{"compound": "Hf₂InN", "space_group": "P6₃/mmc, #194", "system": "neutral nitrogen monovacancy, N-rich", "method": "r2SCAN", "E_f [eV]": 4.34}
{"compound": "half-Heusler MnCoSb", "space_group": "F-43m", "system": "(111) surface, slab: large", "method": "RPBE", "Ead of C using RPBE [eV]": 2.471}
{"compound": "La₁₂P₄HS₈", "space_group": "Pmm2, #25", "system": "treated as non-magnetic", "method": "r2SCAN", "volumetric mass density [g/cc]": 5.36, "cohesive energy (E_coh) [eV per atom]": 5.65, "N(EF) [per eV per atom]": 0.388}
{"compound": "lanthanum copper oxysulfide", "space_group": "P4/nmm, #129", "method": "an estimate of Ce³⁺'s light (r²SCAN+U ΔSCF and a learned potential's force constants, scaled to measurement)", "estimated Ce³⁺ 5d–4f photoluminescence (PL) energy [eV]": 2.48}
{"compound": "Er₃As₂Te", "space_group": "P3̄m1, #164", "method": "r²SCAN+rVV10", "G [GPa]": 55, "Young modulus [GPa]": 135}
{"compound": "K8Li8Pb7AlF48", "space_group": "P312", "method": "r2SCAN", "remark": "the magnetic order is undecided", "largest atomic magnetic moment [Bohr magnetons]": 0.16, "volume magnetization μ0M [T]": 0.01, "energetic preference for ferromagnetism over the lowest-lying alternative ordering [meV per magnetic atom]": 0.0}
{"compound": "InGeTe₃", "space_group": "R3̄, #148", "method": "DD-RSH-CAM with spin-orbit coupling", "calculated band-gap energy [eV]": 1.09}
{"compound": "Ba₁₇MnCr₁₂S₃₆", "space_group": "P1, #1", "method": "HSE06", "remark": "the magnetic order is undecided", "magnetization M [μB/atom]": 0.02}
{"compound": "alpha-manganese molybdate", "method": "r²SCAN+U", "area-weighted mean surface energy from the Wulff construction [J m⁻²]": 0.30, "Wulff area ratio A_{hkl}/A_total for the dominant form [%]": 74, "degree of flatness of the equilibrium particle shape": 1.03, "degree of elongation of the equilibrium particle shape": 1.67, "Wulff crystal sphericity": 0.79, "E_f of a 5 nm nanoparticle [eV per atom]": -2.009}
{"compound": "Mg₂Ag₃Ga₃", "space_group": "Pmmm, #47", "method": "r2SCAN", "magnetization M [μB/atom]": 0.00}
{"compound": "potassium tetratitanate", "space_group": "C2/m, #12", "method": "r²SCAN+rVV10", "K0 [GPa]": 83}
{"compound": "YAlN₂", "space_group": "Pmc2₁, #26", "method": "a search for surface states (r²SCAN)", "remark": "may differ on a face or cut of like energy", "calculated extent of unoccupied surface states into the band gap [eV]": 0.50, "calculated energy by which filled surface states extend into the bandgap [eV]": 0.00, "calculated energy range of the band gap covered by surface states [eV]": 0.50}
{"compound": "Sr₄V₃O₁₀", "space_group": "I4/mmm, #139", "method": "r2SCAN", "volumetric mass density [g/cc]": 5.37, "formation energy with respect to competing phases [meV atom⁻¹]": 0, "cohesive energy (E_coh) [eV per atom]": 5.96}
{"compound": "(101̄1) MgAu₂Ga surface", "space_group": "P6₃/mmc, #194", "method": "r2SCAN", "electron work function [eV]": 3.99}
{"compound": "Ga24Al7SbN32", "space_group": "P1", "method": "evGW0", "calculated band-gap energy [eV]": 1.91}
{"compound": "(001) La₄Al₆O₁₅ surface", "space_group": "C2/c, #15", "method": "r2SCAN", "surface energy σ [J m⁻²]": 1.12}
{"compound": "Nb2W3Mo2", "space_group": "I4/mmm", "method": "r2SCAN", "Fermi velocity (RMS average) [10⁵ m/s]": 8.03, "unscreened plasma frequency along a [eV]": 7.16, "plasma frequency along the b axis [eV]": 7.16, "plasma frequency along the c axis [eV]": 6.04}
{"compound": "Sr₂Au₆Si₃", "space_group": "R3̄c, #167", "method": "r2SCAN", "area-weighted mean surface energy from the Wulff construction [J m⁻²]": 0.67, "Wulff area ratio A_{hkl}/A_total for the dominant form [%]": 53, "degree of flatness of the equilibrium particle shape": 1.023, "degree of elongation of the equilibrium particle shape": 1, "Wulff crystal sphericity": 0.93, "E_f of a 5 nm nanoparticle [eV per atom]": -0.362}
{"compound": "(110) dinickel nitride surface", "space_group": "P4/mmm, #123", "method": "RPBE", "Ead of H using RPBE [eV]": -0.25, "Ead of S using RPBE [eV]": -0.597, "ΔE_H* − ΔE_S* (RPBE) [eV]": 0.35}
{"compound": "(110) UPt₈ surface", "space_group": "I4/mmm, #139", "method": "r²SCAN+rVV10", "electron work function [eV]": 5.40}
{"compound": "CaGe2O5", "space_group": "P-1", "method": "r2SCAN", "formation energy [eV per atom]": -2.27}
{"compound": "1T-hafnium disulfide", "system": "scheme: MBD-FI, parts: layers", "method": "HSE06+TS (on r²SCAN+D4's structures)", "HSE06+TS exfoliation energy [meV/Å^2]": 27.0}
{"compound": "hexagonal Pd2Ge", "space_group": "P-62m", "system": "(0001) surface", "method": "r2SCAN", "r2SCAN molecular adsorption energy of H₂S [eV]": -0.62}
{"compound": "GdIr₃B₂", "space_group": "P6/mmm, #191", "method": "r2SCAN", "K0 [GPa]": 263}